According to r²SCAN+rVV10, BiCsHgSe3 (Cmcm) (remark: without LO-TO splitting) has a highest zone-center phonon of 181 cm-1.
At the DFT (r2SCAN) level, palmierite-type Ba3O8P2 (remark: without LO-TO splitting) shows a highest zone-center phonon of 1044 cm-1. Measurements on it find a highest zone-centre phonon of 1043 cm⁻¹ (powder, Raman).
At the DFT (r2SCAN) level, NNbO (I4_1md) (remark: without LO-TO splitting) shows a highest zone-center phonon of 781 cm-1.
According to DFT (r2SCAN), F6SnZr (R-3) (remark: without LO-TO splitting) has a highest zone-center phonon of 599 cm-1.
According to DFT (r2SCAN), MoO12Ti3Y2 (P2_1) (remark: without LO-TO splitting) has a highest zone-center phonon of 885 cm-1.
According to hybrid DFT (HSE06), HfO4Si (I4_1/amd) (remark: without LO-TO splitting) has a highest zone-center phonon of 1030 cm-1. Measurements on it find a highest zone-centre phonon of 1022 cm⁻¹ (powder, Raman spectroscopy).
According to DFT (r2SCAN), Cs3F6Tl (Fm-3m) (remark: without LO-TO splitting) has a highest zone-center phonon of 478 cm-1.
According to hybrid DFT (HSE06), C4N4Na2Pd (I-4) (remark: without LO-TO splitting) has a highest zone-center phonon of 2270 cm-1.
According to DFT (r2SCAN), Pr4Sc3Rh5O18 (P21/c) (remark: without LO-TO splitting) has a highest zone-center phonon of 728 cm-1.
According to DFT (r2SCAN), Cu3PSSe3 (Pmn2_1) (remark: without LO-TO splitting) has a highest zone-center phonon of 441 cm-1.
According to hybrid DFT (HSE06), BF4Tl (I4_1/amd) (remark: without LO-TO splitting) has a highest zone-center phonon of 1088 cm-1.
According to DFT (r2SCAN), ErO3Sc (Pnma) (remark: without LO-TO splitting) has a highest zone-center phonon of 673 cm-1.